Computed values

crystal	symmetry	method	remark	result	expt.
IrInS4	P2/m	PBEsol	doubtful: the gap is so narrow that the bands may be inverted	hole mass (harmonic mean over directions) 0.718 m_e	-
Hf2S3Te	P3m1	rev-vdW-DF2	-	volume 24.1 Å³ per atom	-
Ta$_2$PtO$_6$	P4$_2$/mnm, No. 136	PET-OMat-S (machine-learned potential)	without LO-TO splitting	top optical phonon 838 cm⁻¹	-
SnCaO$_3$	I4/mcm, No. 140	HSE06	-	volume 12.5 Å³ per atom	SnCaO3 (Pm-3m): volume = 10.97 Å³/atom (diffraction)